Computed values

VW₃ (space group Cmmm) / r²SCAN / lattice parameter a: 3.127 angstrom / b-axis lattice constant: 4.463 angstrom / unit cell dimension c: 8.750 angstrom / ρ: 16.38 g/cc / mean distance to the closest neighbouring atom: 2.663 angstrom / minimum distance between any two atoms: 2.642 angstrom
WNbSi4, (001) film, about 12 Å thick, with As for the outermost Si / revPBE / calculated electronic band gap: 0.00 eV
wurtzite cadmium sulfide / r²SCAN / mean atomic volume: 25.4 Å³ per atom; vs experimental value: volume 25.12 Å³/atom (diffraction)
ZrSnN₂Cl₂ (space group C2/m), 2D sheet, 1 layer / HSE06@PBE / IP: 7.86 eV
tetragonal rutile tin dioxide, neutral interstitial Li (Liᵢ), 24-atom cell / GGA-PBE / calculated width of the largest electronic gap close to EF: 1.050 eV / calculated energy of the lowest unoccupied state relative to the highest occupied state: 0.000 eV; vs experimental value: undoped SnO2 (tetragonal, P42/mnm): band gap 3.6 eV
TaNbSe₈(100) surface (space group P422), 11.8 Å film / r²SCAN / mean density of states in a window of roughly ±0.2 eV centred on EF: 0.373 states/eV per atom
GeTe (germanium telluride), (112̄0)-oriented film, about 13 Å thick, with Cd for the outermost Ge / rev-vdW-DF2 / electron affinity (EA): 4.48 eV
CaMgF₄ (space group I4₁md) / GGA-PBE / mean atomic volume: 13.8 Å³ per atom
HfVSe4 (space group P2/m), sheet, 1 layer / GGA-PBEsol / mean density of states in a window of roughly ±0.2 eV centred on EF: 0.423 states/eV per atom / spin polarization P close to the Fermi level: 77.12 % / highest spin moment of any atom: 1.490 μB
Zr₂AlN₃ (space group I4/mmm) / GGA-PBEsol / lattice parameter a: 3.134 angstrom / unit cell dimension c: 13.30 angstrom / ρ: 6.393 g/cc / mean distance to the closest neighbouring atom: 2.115 angstrom / minimum distance between any two atoms: 2.011 angstrom
GaAlSb₂(100) surface (space group P4̄m2), 19.6 Å film / GGA-PBEsol / IP: 4.65 eV
Ba₂Mn₃As₂O₂ (space group I4̄m2) / r²SCAN (remark: doubtful: the average over energy may be far from the value at the Fermi level itself, and can even change the other way) / spin polarization P close to the Fermi level: -24.56 %
Al₂AsSb (space group R3m) / TPSS / effective mass of electrons: 0.11 m_0
Fe (iron), (001)-oriented film, about 13 Å thick / GGA-PBEsol / mean density of states in a window of roughly ±0.2 eV centred on EF: 1.174 states/eV per atom / spin polarization P close to the Fermi level: -2.62 % / highest spin moment of any atom: 2.843 μB
CoAg₂Cu (space group Ama2) / EAM (force field) / modulus of rigidity (Hill average): 33.62 GPa / Hill Young's modulus EH: 92.55 GPa
InGaAs₂(112̄0) surface (space group P3m1), 4.2 Å film / GGA-PBEsol / IP: 5.47 eV
MgZnNF(112̄0) surface (space group P6̄m2), 5.3 Å film / PBEsol+D3 / IP: 4.59 eV
Ga3Al3As2PSb3 (space group P31m), (10-10) surface, 6.3 Å film / PBEsol+D3 (remark: doubtful: it includes the strain energy of another functional's geometry) / specific surface energy: 0.75 J m-2
PbCd5Se2S3Te (space group Cm) / GGA-PBEsol (remark: doubtful) / harmonic average of the effective mass of holes over crystal directions: 0.711 m_0
TiO2, (001) film, about 9 Å thick / DFT-LDA / IP: 6.74 eV
PtNi₆(100) surface (space group C2/m), 10.0 Å film / GGA-PBEsol / mean density of states in a window of roughly ±0.2 eV centred on EF: 1.682 states/eV per atom / spin polarization P close to the Fermi level: -74.12 % / highest spin moment of any atom: 0.744 μB
Al2BN3 (space group Cmc21), (100) surface, 8.9 Å film / PBE0@PBE / IP: 6.14 eV
RbAgC₂N₂ (space group R3̄) / HSE06@PBE / calculated electronic band gap: 4.68 eV
Hf₃Ge₃N₄O₆ (space group Amm2) / GGA-PBE (remark: doubtful: it includes the strain energy of another functional's geometry) / formation enthalpy: -1.67 eV atom⁻¹
KFe₂As₂ (space group I4/mmm) / GGA-PBEsol / mean density of states in a window of roughly ±0.4 eV centred on EF: 0.786 states/eV per atom / spin polarization P close to the Fermi level: -54.67 % / highest spin moment of any atom: 0.813 μB
Sc2In3AlN6 (space group P2/m) / GGA-PBEsol / effective mass of electrons: 0.15 m_0
LaNiBN(100) surface (space group P4/nmm), 7.4 Å film / GGA-PBE / calculated electronic band gap: 0.00 eV; vs experimental value: bulk LaNiBN (P4/nmm): band gap 0 eV (a metal, no gap)
HfTiGa₂As₂ (space group C2), Ti-site Nb (Nb_Ti), 1 in 6 / r²SCAN / mean density of states in a window of roughly ±0.4 eV centred on EF: 0.274 states/eV per atom
Co2FeAl (space group P4/mmm) / GGA-PBEsol / mean carrier speed at the Fermi energy: 5.096 10⁵ m/s / highest spin moment of any atom: 2.861 μB; vs experimental value: CoFe0.5Al0.5 (Pm-3m): ordered moment 2.68 μB (film, 10 nm, for Fe, 300 K, XMCD sum rules)
TiSb₂ (titanium diantimonide) (space group I4/mcm), (101) surface plane, 10.8 Å film / r²SCAN / mean density of states in a window of roughly ±0.2 eV centred on EF: 0.526 states/eV per atom
CoNiB₂(010) surface (space group Amm2), 4.3 Å film / GGA-PBEsol / mean density of states in a window of roughly ±0.2 eV centred on EF: 0.636 states/eV per atom
HfTiO₄ (hafnium titanate) (space group C2/m), (100) surface plane, 10.0 Å film / rev-vdW-DF2 (remark: doubtful: it includes the strain energy of another functional's geometry) / specific surface energy: 1.33 J m-2